Computed values

Q: What does GAM give for ordered Mg$_{0.25}$Hg$_{0.75}$O (space group P$\bar{4}$3m, cubic)?
A: The frequency of the lowest Γ-point optical mode (negative values denote imaginary frequencies) is 45.56 cm^-1.

Task: estimate the HSE06+D3(BJ) result for PtTe (space group R$\bar{3}$m, rhombohedral) (+1.6% biaxial strain in the (0001) plane).
Answer: volume per atom 21.5 Å3/atom
In experiments on unstrained PtTe (R-3m), the volume is 22.65 Å³/atom (diffraction).

Task: estimate the PET-OMAD-S (machine-learned potential) result for Ga$_{4}$InN$_{4}$Sb (space group Cm, monoclinic).
Answer: G$_{VRH}$ 61.52 GPa, aggregate Young's modulus Y (VRH) 158.1 GPa, Γ-point frequency of the computational cell's topmost phonon branch 606.9 cm^-1, Poisson's ratio from the Hill-averaged bulk and shear moduli 0.285, polycrystalline longitudinal elastic wave velocity v$_{l}$ 5.605 km s⁻¹ and transverse sound velocity v$_{t}$ of the polycrystalline aggregate 3.074 km s⁻¹

Task: estimate the GFN1-xTB (tight binding) result for Ga$_{6}$InP$_{7}$ (space group I$\bar{4}$m2, tetragonal) (remark: without LO-TO splitting).
Answer: highest phonon wavenumber at q = 0 (without LO–TO splitting) 368 cm^-1

Task: estimate the HSE06 result for Al$_{5}$Rh$_{4}$Co (space group P4/m, tetragonal) (remark: doubtful: it includes the strain energy of another functional's geometry).
Answer: heat of formation -1.17 eV/atom

Q: What does r2SCAN give for ZnHf$_{2}$N (space group R$\bar{3}$m, rhombohedral) (+2.4% biaxial strain in the (0001) plane, other dimensions held)?
A: The frequency of the lowest Γ-point optical mode (negative values denote imaginary frequencies) is 108.6 cm^-1.

Q: What does r²SCAN+D3(BJ) give for AlGa$_{3}$P$_{3}$Sb (space group R3m, rhombohedral) (on the lattice of Ga3AlAs3Sb) (remark: doubtful: the gap is so narrow that the bands may be crossed or inverted)?
A: The computed smallest direct gap is 0.135 eV.

Q: What does BEEF-vdW give for In$_{2}$Si$_{2}$TeS$_{5}$ (space group Cm, monoclinic)?
A: The heat of formation is -0.56 eV/atom.

Q: What does PBE0 give for K2TiCl2I4 (space group C2/m) (remark: without LO-TO splitting)?
A: The highest phonon wavenumber at q = 0 (without LO–TO splitting) is 364 cm^-1.

Task: estimate the SevenNet-0 (machine-learned potential) result for TaSc$_{6}$SbO$_{2}$ (space group Fm$\bar{3}$m, cubic) (remark: without LO-TO splitting).
Answer: highest phonon wavenumber at q = 0 (without LO–TO splitting) 308 cm^-1

Q: What does r²SCAN+rVV10 give for Ge$_{2}$Te$_{3}$ (space group P$\bar{3}$1m, trigonal)?
A: The heat of formation is -0.03 eV/atom.

Q: What does r2SCAN give for MgTe$_{2}$ (space group I4/mcm, tetragonal)?
A: The volumetric mass density is 5.573 g/cm^3, the average nearest-neighbor distance ⟨d$_{NN}$⟩ is 2.914 angstrom, the cell length a is 6.662 angstrom, the c-axis lattice parameter is 7.506 angstrom and the mean distance d$_{avg}$ of the 8 nearest atoms from the Mg site is 3.161 angstrom.

Task: estimate the PET-OMat-S (machine-learned potential) result for Zr2Pt2PbSi (space group R3m).
Answer: compression modulus 133 GPa

Q: What does MN15-L give for GeHfO$_{3}$ (space group P2$_{1}$/m, monoclinic) (remark: doubtful)?
A: The m$_{h}$* (harmonic average over directions) is 1.627 m_0.

Task: estimate the PBEsol result for NiNb$_{2}$ (space group Fmmm, orthorhombic).
Answer: compression modulus 199 GPa

Q: What does SevenNet-0 (machine-learned potential) give for Ag$_{2}$AcBSe$_{3}$S (space group P1, triclinic)?
A: The heat of formation is -0.75 eV/atom.

Q: What does PBEsol+D3 give for CdI2-type SiS$_{2}$ (+1% uniaxial strain along [11-20], other dimensions held)?
A: The computed smallest direct gap is 1.976 eV.

Task: estimate the MACE-MPA-0 (machine-learned potential) result for D022 Al$_{3}$V (+0.5% biaxial strain in the (110) plane).
Answer: E(ε) − E(0) 0.719 meV per atom and half-trace of the in-plane stress tensor (compression negative) 1.596 GPa

Task: estimate the PET-OMat-S (machine-learned potential) result for Ga$_{2}$Au$_{2}$YMg (space group P$\bar{3}$m1, trigonal).
Answer: compression modulus 81 GPa

Q: What does r2SCAN give for CdGeAs$_{2}$ (space group P$\bar{4}$m2, tetragonal)?
A: The single-crystal elastic constant C33 is 97.31 GPa, the single-crystal elastic constant C44 is 35.58 GPa, the Poisson's ratio from the Hill-averaged bulk and shear moduli is 0.311, the polycrystalline longitudinal elastic wave velocity v$_{l}$ is 4.177 km s⁻¹, the transverse sound velocity v$_{t}$ of the polycrystalline aggregate is 2.187 km s⁻¹ and the Θ$_{D}$ (elastic) is 247.7 K.
Experimentally, CdGeAs2 (I-42d) has a Poisson's ratio of 0.315 and a longitudinal speed of sound of 3.78 km/s. Experimentally, CdGeAs2 (chalcopyrite, I-42d) has a Debye temperature of 257 K (4.2 K, from elastic constants).

Q: What does HSE06+D3(BJ) give for ZrS$_{3}$ (space group P2$_{1}$/m, monoclinic) (+3% uniaxial strain along [010])?
A: The computed smallest direct gap is 2.161 eV, the E(ε) − E(0) is 8.140 meV per atom and the uniaxial normal stress (compression negative) is 4.301 GPa.
Measurements on unstrained ZrS3 (ZrSe3 type, P21/m) find a smallest direct gap of 2.57 eV (single crystal, E perpendicular to b, optical absorption).

Q: What does WC give for CaSr$_{2}$Te$_{3}$ (space group P$\bar{3}$m1, trigonal)?
A: The m$_{h}$* (harmonic average over directions) is 0.331 m_0.

Task: estimate the HSE06 result for GaZnY$_{2}$ (space group P4/mmm, tetragonal) (remark: doubtful: it includes the strain energy of another functional's geometry).
Answer: heat of formation -0.55 eV/atom

Q: What does PBEsol+D3 give for ordered K$_{0.4}$Na$_{0.6}$H (space group C2/m, monoclinic)?
A: The m$_{h}$* (harmonic average over directions) is 2.029 m_0.